Simulation summary

Q: What does PET-MAD-S 1.6 (machine-learned potential) give for cubic Hf₃N₄ (-3% uniaxial strain parallel to [110])?
A: The cell volume per atom is 10.7 A^3/atom.
When unstrained Hf3N4 (I-43d) is measured, the volume is 10.75 Å³/atom (diffraction).

Q: What does DFT-PBEsol give for monoclinic WP₂ (+1.5% uniaxial strain parallel to [100])?
A: The lowest zone-center optical phonon frequency (negative if imaginary) is 133.2 cm⁻¹.

Task: estimate the r²SCAN+D3(BJ) result for TaB₂F₈ (No. 12).
Answer: cell volume per atom 13.7 A^3/atom

Q: What does DFT-r2SCAN give for Ta₄Zr₄SiGe₃ (No. 107)?
A: The density is 9.965 g/cc, the mean nearest-neighbour distance is 2.760 angstrom, the length of lattice vector a is 5.441 angstrom, the lattice parameter c is 15.02 angstrom, the average nearest-neighbor distance around Ge (CN = 9) is 2.795 angstrom and the average nearest-neighbor distance around Si (CN = 9) is 2.779 angstrom.

Task: estimate the DFT-HSE06 result for Sn₄AuCu₃Sb₄ (No. 215).
Answer: cell volume per atom 24.0 A^3/atom

Q: What does DFT-r2SCAN give for FeCoSi4 (I422)?
A: The E_form is -0.11 eV per atom.

Q: What does DFT-r2SCAN give for CuAu2InSb2 (P-4m2) (on the lattice of AgAu2InSb2)?
A: The calculated energy gap is 0.00 eV.

Task: estimate the DFT-r2SCAN result for Pt₅Fe₄ (No. 139) (remark: without LO-TO splitting).
Answer: highest optical phonon frequency at Γ 219 cm⁻¹